Calculated properties

Li$_{6}$PBi (P$\bar{6}$m2, no. 187), under biaxial strain of -0.75% in the (0001) plane / PET-OMAD-S (machine-learned potential) / volume: 17.2 Å³ per atom
CaMn$_{4}$O$_{8}$ (R$\bar{3}$m, no. 166) / PBE / calculated band gap: 0.00 eV
LaAuTi$_{2}$O$_{6}$ (P4/mmm, no. 123) / PBE / shear modulus (Hill average): 62.12 GPa / Young's modulus (Hill average): 167.6 GPa / elastic constant C11: 307.1 GPa / elastic constant C12: 100.4 GPa / elastic constant C13: 142.1 GPa
GeSi$_{4}$C$_{4}$Sn (P3m1, no. 156), under 2 GPa / PBE (remark: doubtful) / density of states within about 0.2 eV of the Fermi level: 0.187 states/eV per atom
Au$_{2}$In (P6$_{3}$/mmc, no. 194) / PBE / density of states within about 0.2 eV of the Fermi level: 0.289 states/eV per atom
CoPtPdNi (Cmmm, no. 65) / EAM (force field) (remark: without LO-TO splitting) / top optical phonon: 259 cm⁻¹
diamond-cubic Ge (Fd$\bar{3}$m, no. 227) / Tersoff (force field) / shear modulus (Hill average): 58.05 GPa / Young's modulus (Hill average): 138.7 GPa / energy relative to the P43212 structure: -484.7 meV/atom / Poisson's ratio (Hill average): 0.195 / Vickers hardness (empirical estimate): 8.765 GPa / longitudinal speed of sound in a polycrystal: 5.361 km/s [lab value: shear modulus = 54.5 GPa (isotropic aggregate from single-crystal data), Young's modulus = 129 GPa, Poisson's ratio = 0.26 (296 K), microindentation hardness = 800 kgf/mm² (single crystal), longitudinal speed of sound = 5400 m/s (low frequency)]
Ag5CdSn2 (Pmm2), +2% uniaxial strain along [100] / PBEsol / density of states within about 0.2 eV of the Fermi level: 0.266 states/eV per atom / energy relative to the unstrained cell: 1.325 meV/atom / uniaxial stress, positive in tension: 0.914 GPa
Mo$_{12}$Pt$_{2}$AgAl (P2/m, no. 10) / MACE-MPA-0 (machine-learned potential) / energy of formation: -0.01 eV per atom
MgSnO2 (P4mm) / PBEsol+D3(BJ) / calculated smallest direct gap: 1.796 eV
NbNi (P4/nmm), at 7.5 GPa / PET-OMAD-S (machine-learned potential) / volume: 13.6 Å³ per atom
CsCl-type YZn / PBEsol / volume: 21.8 Å³ per atom [lab value: volume = 22.90 Å³/atom (diffraction)]